Computed values

Q: What does HSE06 give for HgGe₂Sn₂Te₅ [Imm2]?
A: The average volume per atom is 29 Å³ per atom.

Task: estimate the OFR2 result for CuSi2 [P4/mmm].
Answer: E_f 0.3 eV per atom

Q: What does BEEF-vdW give for hcp Cu [P6₃/mmc]?
A: The average volume per atom is 12 Å³ per atom.
In the lab, Cu (Fm-3m) shows a volume of 11.50 Å³/atom (diffraction).

Task: estimate the PET-MAD-S 1.6 (machine-learned potential) result for Al4InNPAs3 [Cm] (remark: without LO-TO splitting).
Answer: ω_max(Γ) 676 cm^-1